Calculated properties

At the PBEsol level, a (100)-oriented surface of CuIn₂PS₂ (space group I-4m2) (d_slab = 8.0 Å) shows a conduction band minimum below the vacuum level of 4.5 eV.

At the LDA level, a Br substitutional on Se (site 3 of 3) in InGa₃TeSe₃ (space group P3m1) (substitution level 1/12) (remark: doubtful) shows a net spin magnetisation per cell of 0.000 Bohr magnetons and a maximum spin magnetic moment on a single atom of 0.000 Bohr magnetons.

According to PET-MAD-S 1.6+D3(BJ) (machine-learned potential), an isolated sheet of Bi₅SbTe₉ (space group Cm) (2-layer slab) has an energy of cleavage of 0.3 J m-2.

According to BLYP, a (100)-oriented surface of CoNbO₄ (space group C2/m) (d_slab = 5.8 Å) (remark: doubtful: it includes the strain energy of another functional's geometry) has a surface energy of 0.6 J m-2.

At the PBE level, Hf₂N₂S (space group P6₃/mmc) shows a m_e* of 0.45 m_0.

At the LDA level, a (11-20)-oriented surface of Hg₂AsI (space group R3m) (d_slab = 8.9 Å) shows a conduction band minimum below the vacuum level of 4.3 eV.

According to LDA, a (010)-oriented surface of PdNiSi₂ (space group Pmc2₁) (d_slab = 11.7 Å) has a near-Fermi-level density of states (DOS, window half-width ≈ 0.2 eV) of 0.468 states/eV per atom.

According to PBEsol, a (11-20)-oriented surface of HgZn₄Se₃Te₂ (space group R3m) (d_slab = 6.2 Å) has a computed smallest direct gap of 1.522 eV.

According to r2SCAN, a (110)-oriented surface of zinc-blende ZnTe (d_slab = 19.7 Å) has an ionisation energy of 5.4 eV. When it is measured, the ionisation energy is 5.76 eV ((110) face).

According to PBEsol, NbTa₂VSe₈ (space group P-1) (remark: not the ground state) has a net magnetization of 0.2 Bohr magnetons per atom.

According to optB88-vdW, a substitutional Au impurity in Ag (space group Fm-3m) (substitution level 1/27) (remark: doubtful) has a near-Fermi-level density of states (DOS, window half-width ≈ 0.4 eV) of 0.320 states/eV per atom.

According to PBEsol, YTaO₄ (space group P2₁) has a bulk modulus B of 166 GPa.

At the LDA level, an isolated sheet of BiSbSeTe₂ (space group R3m) (2-layer slab) (remark: doubtful) shows an ionisation energy of 4.7 eV.

At the PBEsol+D3 level, Li₄NF (space group I4₁/a) shows a cell volume per atom of 10 Å³/atom.

At the LDA level, a (010)-oriented surface of Pt₂GeSi (space group P2₁/m) (d_slab = 5.5 Å) shows a near-Fermi-level density of states (DOS, window half-width ≈ 0.2 eV) of 0.472 states/eV per atom.

According to LDA, a (11-20)-oriented surface of MnMoN₂ (space group P6₃/mmc) (d_slab = 4.2 Å) has an average nearest-neighbor distance ⟨d_NN⟩ of 1.927 Å, a slab thickness between the outermost nuclei of 2.605 Å and a separation of the closest pair of atoms of 1.876 Å.

At the PBEsol level, an Au substitutional on Zn in MgZnO₂ (space group R-3m) (-1.5% (0001) biaxial strain ({111} of the parent cubic lattice), 25% Au-doped) shows a net spin magnetisation per cell of 0.920 Bohr magnetons and a maximum spin magnetic moment on a single atom of 0.426 Bohr magnetons.

According to PBE+D3(BJ), the (110) surface of zinc-blende ZnS (space group F-43m) (11.4 Å film) has a computed smallest direct gap of 2.390 eV. Experimentally, bulk ZnS (zincblende, F-43m) has a band gap of 3.7 eV (300 K).

According to PBE+D3(BJ), a (11-20)-oriented surface of InAlPAs (space group R3m) (d_slab = 6.2 Å) has an ionisation energy of 5.3 eV.

At the PBE+D3(BJ) level, the (100) surface of KC (space group Immm) (11.7 Å film) shows a conduction band minimum below the vacuum level of 1.0 eV.

At the HSEsol level, the (100) surface of rutile VO2 (space group P42/mnm) (11.3 Å film) shows a computed E_g of 0.0 eV. Measurements on bulk VO2 (monoclinic, P21/c) find an optical gap of 0.62 eV (semiconducting phase, just below the 340 K transition, optical measurements).

At the PET-OMAD-S+D3(BJ) (machine-learned potential) level, an isolated sheet of WMoS₄ (space group Pmma) (2-layer slab) shows an energy of cleavage of 0.9 J m-2.

According to PBEsol, a (11-20)-oriented surface of MgCd₃S₂Te₂ (space group R3m) (d_slab = 6.5 Å) has an ionisation energy of 5.6 eV.

At the HSE06@PBE level, Ga₃P₂As (space group Imm2) shows a computed smallest direct gap of 1.900 eV.